TaO2F (Imma, No. 74) by r²SCAN → calculated smallest direct gap 3.04 eV, calculated E_g^SOC 2.92 eV [measured: TaO2F (Pm-3m): optical gap = 4.1 eV (powder, diffuse reflectance); TaO2F (perovskite-type with empty A site, Pm-3m): band gap = 4.1 eV (powder, diffuse reflectance)]
Nd3NiAlS7 (P63) by r²SCAN (remark: 4f levels left out) → calculated smallest direct gap 1.73 eV
NbV2O6 (P1, No. 1) by r²SCAN+U → calculated smallest direct gap 1.13 eV
SrZnCl4 (I41/a, No. 88) by r²SCAN+rVV10 → calculated smallest direct gap 5.21 eV
CaAu2F8 (I422, No. 97) by r²SCAN → calculated smallest direct gap 2.54 eV, calculated E_g^SOC 2.48 eV
Na2PtH4 (I4/mmm, No. 139) by r²SCAN → calculated smallest direct gap 2.58 eV, calculated E_g^SOC 2.28 eV
Mg3MoN4 (C2/m, No. 12) by r²SCAN → calculated smallest direct gap 2.48 eV
BiMo2O7(O3) (P21/m, No. 11) by r²SCAN+rVV10 → calculated smallest direct gap 2.11 eV, calculated E_g^SOC 1.61 eV
double perovskite NaLaMgWO6 (C2/m, No. 12) by r²SCAN → calculated smallest direct gap 3.63 eV, calculated E_g^SOC 3.52 eV
MgSc2O4 (Fd-3m, No. 227) by r²SCAN → calculated smallest direct gap 4.46 eV
Rb3Sc3ThTe8 (R-3m, No. 166) by r²SCAN+rVV10 → calculated smallest direct gap 1.19 eV, calculated E_g^SOC 0.90 eV
TlZn(SO4)Cl (P21/c, No. 14) by r²SCAN → calculated smallest direct gap 4.93 eV, calculated E_g^SOC 4.71 eV
Cs2HgF4 (I4/mmm, No. 139) by r²SCAN → calculated smallest direct gap 3.99 eV, calculated E_g^SOC 2.48 eV
BaGeV2O8 (C2/m, No. 12) by r²SCAN → calculated smallest direct gap 3.79 eV
Ba2CoPtO6 (P-3m1, No. 164) by r²SCAN+U → calculated smallest direct gap 1.21 eV, calculated E_g^SOC 1.12 eV
ZnGa2Se2S2 (C2, No. 5) by r²SCAN → calculated smallest direct gap 2.33 eV
InNbF6 (R-3, No. 148) by r²SCAN → calculated smallest direct gap 3.07 eV
Ga2Se5 (I4/m) by r²SCAN+rVV10 → calculated smallest direct gap 1.95 eV
Li4NpO5 (I4/m, No. 87) by r²SCAN → calculated smallest direct gap 2.03 eV, calculated E_g^SOC 1.66 eV
SrInAlTe4 (P4/nbm) by r²SCAN+rVV10 → calculated smallest direct gap 1.42 eV, calculated E_g^SOC 0.97 eV
huntite-type ErAl3(BO3)4 by r²SCAN (remark: 4f levels left out) → calculated smallest direct gap 6.42 eV
Ca4Fe9O17 (P1, No. 1) by r²SCAN+U → calculated smallest direct gap 0.55 eV
LaOI (P4/nmm) by r²SCAN+rVV10 → calculated smallest direct gap 3.73 eV, calculated E_g^SOC 3.42 eV [measured: band gap = 4.82 eV (powder, diffuse reflectance), optical gap = 4.82 eV (powder, diffuse reflectance edge)]
CdInAsS (R3m, No. 160) by r²SCAN+rVV10 → calculated smallest direct gap 0.53 eV
BaFe2OS2 (Pmmn, No. 59) by r²SCAN → calculated smallest direct gap 0.58 eV
Ni2Mo3O8 (P63mc, No. 186) by r²SCAN+U → calculated smallest direct gap 2.28 eV
GdCrO4 (I4122, No. 98) by r²SCAN+U → calculated smallest direct gap 0.62 eV
Cs4CdNi3F12 (R-3m, No. 166) by r²SCAN+U → calculated smallest direct gap 4.90 eV
Gd2V2O7 (P-1, No. 2) by r²SCAN+U → calculated smallest direct gap 1.14 eV
Ba4Zn3F14 (P-62m, No. 189) by r²SCAN → calculated smallest direct gap 5.72 eV
Li6BeZrF12 (I41/amd, No. 141) by r²SCAN → calculated smallest direct gap 7.16 eV
CdPdF6 (R-3, No. 148) by r²SCAN → calculated smallest direct gap 2.37 eV